Computed values

LaNiGaSi (Cmcm)
functional: HSE06
volume: 18.8 Å³/atom

silicon monotelluride (C2), +0.5% axial strain in the [100] direction
functional: rVV10
remark: doubtful: the gap is so narrow that the bands may be crossed or inverted
calculated smallest valence-to-conduction band gap at the same k-point: 0.365 eV

Mn4CoAl5 (P4/mmm)
functional: PET-OMat-S (machine-learned potential)
heat of formation: -0.36 eV atom⁻¹

CrNbZn<sub>4</sub> (F-43m)
functional: PBEsol
calculated band gap: 0.00 eV

BaEuIrZn6 (P3m1)
functional: PET-OMat-S (machine-learned potential)
remark: doubtful: it relaxed to a cell whose proportions differ from the given one's by over 8%
heat of formation: -0.22 eV atom⁻¹

Cd3Zn3TeS3Se2 (Cm)
functional: Stillinger-Weber (force field)
volume: 24.7 Å³/atom

CsK<sub>5</sub>P<sub>2</sub> (P3m1)
functional: revPBE0
calculated smallest valence-to-conduction band gap at the same k-point: 1.600 eV

Rh2CoAs (I4/mmm), on the lattice of Rh2CoSb
functional: PBEsol
average nearest-neighbor distance: 2.684 Å
As-site bond length averaged over the 12 nearest neighbours: 2.720 Å

PtV2Te6 (C2/m)
functional: PET-MAD-S 1.6 (machine-learned potential)
remark: doubtful: it includes the strain energy of another functional's geometry
heat of formation: -0.40 eV atom⁻¹

Ru<sub>12</sub>AlSi<sub>3</sub> (P4/mmm)
functional: HSE06
density of states N(E) averaged over approximately E<sub>F</sub> ± 0.4 eV: 1.054 states/eV per atom

PtS (F-43m)
functional: HSE06
calculated band gap: 0.00 eV
measured: PtS (tetragonal, B17, P42/mmc): band gap = 0.64 eV (polycrystal, thermal gap, p-type)

UCo<sub>2</sub>Si<sub>2</sub> (P4/nmm)
functional: PET-OMat-S (machine-learned potential)
B<sub>0</sub>: 169 GPa

KHgPS<sub>4</sub> (I-4)
functional: r²SCAN
volume: 30.1 Å³/atom

Li<sub>2</sub>CdSi (Fm-3m)
functional: SevenNet-0 (machine-learned potential)
volume: 15.9 Å³/atom

Sr<sub>2</sub>HfNiO<sub>6</sub> (P4/mmm), ε<sub>biax</sub> = -2.25% in the (110) plane, all other strains zero
functional: r²SCAN
max. atomic spin moment m<sub>s</sub>: 0.530 μ_B
elastic strain energy: 17.01 meV/atom
mean biaxial stress (tension positive): -9.923 GPa

Zn<sub>2</sub>SnSiO<sub>6</sub> (R3)
functional: r²SCAN
density ρ: 6.306 g/cc
average nearest-neighbor distance: 1.863 Å
cell parameter a: 5.069 Å
c-axis length: 13.26 Å
Si-site bond length averaged over the 6 nearest neighbours: 1.809 Å

V<sub>2</sub>Sn<sub>3</sub>Se<sub>10</sub> (P-3m1), external pressure of 4 GPa
functional: r2SCAN+D3(BJ)
cell parameter a: 3.654 Å
c-axis length: 28.32 Å
density ρ: 6.329 g/cc
average nearest-neighbor distance: 2.603 Å
min. V–1NN distance: 2.523 Å
d<sub>max</sub> from V to its first coordination shell: 2.525 Å

Lu<sub>2</sub>C (P-3m1)
functional: r²SCAN
heat of formation: -0.48 eV atom⁻¹

TiMnTe<sub>4</sub> (C2/m), -0.8% equibiaxial strain in (100)
functional: r2SCAN+rVV10
density of states N(E) averaged over approximately E<sub>F</sub> ± 0.2 eV: 0.406 states/eV per atom
spin polarisation in the vicinity of the Fermi level: 57.05 %
max. atomic spin moment m<sub>s</sub>: 3.679 μ_B
elastic strain energy: 0.700 meV/atom
mean biaxial stress (tension positive): -0.478 GPa

ScNi<sub>2</sub> (Fd-3m)
functional: PBEsol
volume: 13.2 Å³/atom
measured: volume = 13.72 Å³/atom (diffraction)

Hg3ZnS2Se2 (P3m1), +1% uniaxial strain along [1-100], other dimensions held
functional: PBEsol
elastic strain energy: 0.459 meV/atom
σ (uniaxial, tension positive): 0.714 GPa

BaHfN<sub>2</sub>O<sub>8</sub> (P-3)
functional: HSE06
calculated band gap: 5.87 eV

CdZnS<sub>2</sub> (P-4m2)
functional: HSE06@PBE
calculated smallest valence-to-conduction band gap at the same k-point: 2.493 eV

La<sub>2</sub>Ir<sub>3</sub>CuGa<sub>4</sub> (P-4m2), +2% equibiaxial strain in (110)
functional: r²SCAN
cell parameter a: 4.222 Å
c-axis length: 10.67 Å
density ρ: 10.46 g/cc
average nearest-neighbor distance: 2.648 Å
min. La–1NN distance: 3.148 Å
d<sub>max</sub> from La to its first coordination shell: 3.418 Å

wurtzite beryllium oxide, +5.4% [11-20]/[1-100] shear strain
functional: LDA
calculated smallest valence-to-conduction band gap at the same k-point: 7.502 eV
measured: unstrained BeO (wurtzite, P63mc): band gap = 10.6 eV

Hg<sub>2</sub>SeTe (C2)
functional: r²SCAN
energy relative to the I-42m ordering: 0.914 meV/atom

Sr<sub>2</sub>SnS<sub>3</sub> (C2/c)
functional: TASK
calculated band gap: 2.70 eV

MgPb2I6 (C2/m)
functional: HSE06
calculated band gap: 3.29 eV

Li<sub>2</sub>CaMgCl<sub>6</sub> (R3)
functional: PBEsol
volume: 21.1 Å³/atom

C<sub>2</sub>H<sub>5</sub>O<sub>3</sub>Re (P2<sub>1</sub>/c)
functional: rVV10
remark: doubtful
electron band mass: 5.18 m_e

Sc<sub>4</sub>TiSe<sub>3</sub> (Cmmm)
functional: optB88-vdW
remark: not the ground state
density of states N(E) averaged over approximately E<sub>F</sub> ± 0.2 eV: 0.804 states/eV per atom
spin polarisation in the vicinity of the Fermi level: 5.65 %
max. atomic spin moment m<sub>s</sub>: 1.572 μ_B

LuZnPO (R-3m), -1.2% uniaxial strain along [0001]
functional: MACE-MPA-0 (machine-learned potential)
volume: 15.9 Å³/atom